Calculations on ZnGeN2 [R3m, No. 160] (+1.6% biaxial strain parallel to (0001)) with PBE yield a volume of 12.4 Å³ per atom. Measurements on unstrained ZnGeN2 (Pna21) find a volume of 11.40 Å³/atom (diffraction).

With PBE, we obtain for TiHf3O8 [Pmm2, No. 25] a volume of 11.2 Å³ per atom.

With PBE, we obtain for TiZrO4 [Pmma, No. 51] (-4.5% biaxial strain parallel to (001)) a volume of 12.7 Å³ per atom.

Calculations on B20 NiSi [P213] (+0.8% biaxial strain in the (001) plane) with LDA yield a volume of 10.9 Å³ per atom. When unstrained NiSi (Pnma) is measured, the volume is 12.10 Å³/atom (diffraction).

With MEAM (force field), we obtain for ZrCu [P4/nmm] a volume of 17.2 Å³ per atom.

Calculations on InSc3N4 [C2/m, No. 12] (C2/m ordering, 42% unlike pairs) with PBE yield a volume of 11.9 Å³ per atom.

Calculations on Zr2ScKO6 [Amm2, No. 38] with r²SCAN yield a volume of 14.1 Å³ per atom.

Calculations on TiZrPb2O6 [P4mm, No. 99] (+2.4% biaxial strain parallel to (001)) with CHGNet 0.3.0 (machine-learned potential) yield a volume of 14.4 Å³ per atom.

With LDA, we obtain for GeC [R-3m, No. 166] a volume of 12.0 Å³ per atom.

Calculations on zinc-blende MoN with PBE+rVV10L yield a volume of 12.5 Å³ per atom. Experimentally, MoN (P63mc) has a volume of 10.01 Å³/atom (diffraction).

With PBE, we obtain for GaInPAs [Pmn2_1, No. 31] (+1% biaxial strain parallel to (001)) a volume of 25.3 Å³ per atom.

Calculations on SnIn3Cu4 [Pmm2, No. 25] with MACE-MPA-0 (machine-learned potential) yield a volume of 18.3 Å³ per atom.

With SevenNet-l3i5 (machine-learned potential), we obtain for CuCsO [I4/mmm, No. 139] a volume of 25.5 Å³ per atom. In experiments on CuCsO (Ama2), the volume is 25.60 Å³/atom (diffraction).

Calculations on Sc2YN3 [I4/mmm, No. 139] with AM05 yield a volume of 12.4 Å³ per atom.

Calculations on rock-salt TiC [Fm-3m] with PET-MAD-S 1.6 (machine-learned potential) yield a volume of 10.3 Å³ per atom. When it is measured, the volume is 10.13 Å³/atom (diffraction).

With MACE-MPA-0 (machine-learned potential), we obtain for ZnMg3Si2O8 [R-3m, No. 166] a volume of 9.9 Å³ per atom.

Calculations on Zn5S3Te2 [C2, No. 5] (+1% [010] uniaxial strain) with PBEsol yield a volume of 22.4 Å³ per atom.

Calculations on NiCoB [Fmmm, No. 69] (-2.4% biaxial strain parallel to (100)) with SevenNet-0 (machine-learned potential) yield a volume of 8.6 Å³ per atom.

With PBE, we obtain for ScFe3Mn3Sn6 [P6mm] a volume of 17.4 Å³ per atom.

With PBE, we obtain for TiO2(B) [C2/m] a volume of 12.2 Å³ per atom. Experimentally, TiO2 (P42/mnm) has a volume of 10.39 Å³/atom (diffraction).

With r²SCAN, we obtain for Pb2AlTaO6 [P4/mmm] (-1% biaxial strain in the (001) plane) a volume of 12.1 Å³ per atom.

Calculations on SnSiC2 [P3m1, No. 156] (P3m1 ordering, 38% unlike pairs) with PET-OMAD-S+D3(BJ) (machine-learned potential) yield a volume of 12.8 Å³ per atom.

Calculations on Hg3Au [Pm-3m, No. 221] with PBEsol yield a volume of 20.6 Å³ per atom.

Calculations on rutile-type CaBr2 [P42/mnm] (-1% uniaxial strain along [110]) with MACE-MPA-0 (machine-learned potential) yield a volume of 34.4 Å³ per atom. Experimentally, unstrained CaBr2 (Pnnm) has a volume of 32.74 Å³/atom (diffraction).